{"compound": "Al4PAs3", "space_group": "Cm, no. 8", "method": "DFT (r2SCAN)", "volume [Å^3/atom]": 22.2}
{"compound": "SnTe2", "space_group": "Pa-3, no. 205", "method": "PET-OMAD-S (machine-learned potential)", "volume [Å^3/atom]": 34.8}
{"compound": "HfWO5", "space_group": "Pm, no. 6", "method": "DFT (PBEsol)", "volume [Å^3/atom]": 13.6}
{"compound": "ThCoPb", "space_group": "P-62m", "method": "PET-OMat-S (machine-learned potential)", "volume [Å^3/atom]": 22.3}
{"compound": "Sn2PbSi", "space_group": "R3m, no. 160", "method": "PET-OMat-S (machine-learned potential)", "volume [Å^3/atom]": 34.0}
{"compound": "SrHF", "space_group": "F-43m, no. 216", "method": "DFT (r2SCAN)", "volume [Å^3/atom]": 16.4}
{"compound": "SrCu2As2", "space_group": "I4/mmm, no. 139", "method": "SevenNet-0 (machine-learned potential)", "volume [Å^3/atom]": 19.4}
{"compound": "TaP", "space_group": "I41md, no. 109", "method": "DFT (PBE)", "volume [Å^3/atom]": 15.9}
{"compound": "CdHgTe2", "space_group": "Pmc21, no. 26", "method": "DFT (PBEsol)", "volume [Å^3/atom]": 34.6}
{"compound": "ZrSSe", "space_group": "P3m1, no. 156", "method": "PBE+D3(BJ)", "volume [Å^3/atom]": 22.9}
{"compound": "beta-GaAlO3", "method": "DFT (PBE)", "volume [Å^3/atom]": 10.4}
{"compound": "ZrO2", "space_group": "Pnma", "method": "DFT (PBEsol)", "volume [Å^3/atom]": 11.8, "lab value": "ZrO2 (P21/c): volume 11.74 Å³/atom (diffraction)"}
{"compound": "ScTaGe4", "space_group": "F222, no. 22", "method": "PET-OMat-S (machine-learned potential)", "volume [Å^3/atom]": 17.3}
{"compound": "Si3Ge5", "space_group": "P-43m, no. 215", "method": "PET-MAD-S 1.6 (machine-learned potential)", "volume [Å^3/atom]": 21.8}
{"compound": "SnGeSi", "space_group": "Ima2", "method": "DFT (PBEsol)", "volume [Å^3/atom]": 25.2}
{"compound": "CdMg4ZnO6", "space_group": "P1", "method": "MACE-MPA-0 (machine-learned potential)", "volume [Å^3/atom]": 12.9}
{"compound": "antiperovskite Co3InN", "method": "DFT (r2SCAN)", "remark": "doubtful", "volume [Å^3/atom]": 11.2}
{"compound": "YPtSb", "space_group": "F-43m, no. 216", "method": "r²SCAN+rVV10", "volume [Å^3/atom]": 23.5, "lab value": "volume 23.05 Å³/atom (diffraction)"}
{"compound": "LiAgTa2Te6", "space_group": "C2/m, no. 12", "method": "PET-OMat-S (machine-learned potential)", "volume [Å^3/atom]": 26.1}
{"compound": "Cd3MgZn2S4Se2", "space_group": "P3m1", "method": "DFT (LDA)", "volume [Å^3/atom]": 23.2}
{"compound": "PtPdSi2", "space_group": "Pmc21, no. 26", "method": "DFT (PBEsol)", "volume [Å^3/atom]": 14.7}
{"compound": "BiSbCl8", "space_group": "Immm, no. 71", "method": "PBE+D3(BJ)", "remark": "doubtful: the cells may differ in a second way, such as a distortion that only some of them made, so their differences needn't come from the stated change", "volume [Å^3/atom]": 28.6}
{"compound": "GaScIn2N4", "space_group": "P1, no. 1", "method": "PET-MAD-S 1.6+D3(BJ) (machine-learned potential)", "volume [Å^3/atom]": 14.1}
{"compound": "Cu4SeSO10", "space_group": "Cm, no. 8", "method": "MACE-MPA-0 (machine-learned potential)", "volume [Å^3/atom]": 13.0}
{"compound": "Ba3GeO5", "space_group": "I4/mcm, no. 140", "method": "SevenNet-l3i5 (machine-learned potential)", "volume [Å^3/atom]": 18.1}
{"compound": "Pt2Si", "space_group": "I4/mmm, no. 139", "method": "PET-OMat-S (machine-learned potential)", "volume [Å^3/atom]": 15.7, "lab value": "volume 15.49 Å³/atom (diffraction)"}
{"compound": "TaSiC2", "space_group": "R3m", "method": "DFT (PBE)", "volume [Å^3/atom]": 12.4}
{"compound": "Hf2Zr4C3N3", "space_group": "C2/m, no. 12", "method": "SevenNet-0 (machine-learned potential)", "volume [Å^3/atom]": 12.5}
{"compound": "Li2CdSiO4", "space_group": "Pmn21", "method": "DFT (PBEsol)", "volume [Å^3/atom]": 11.0, "lab value": "Li2CdSiO4 (Pnma): volume 11.11 Å³/atom (diffraction)"}
{"compound": "KLaTi2O6", "space_group": "I-42m, no. 121", "method": "DFT (PBEsol)", "volume [Å^3/atom]": 11.7}
{"compound": "Sc3BTl", "space_group": "Pm-3m, no. 221", "method": "DFT (r2SCAN)", "volume [Å^3/atom]": 20.5, "lab value": "volume 18.47 Å³/atom (diffraction)"}
{"compound": "TaNi2", "space_group": "I4/mmm, no. 139", "method": "DFT (PBEsol)", "volume [Å^3/atom]": 12.8, "lab value": "volume 13.11 Å³/atom (diffraction)"}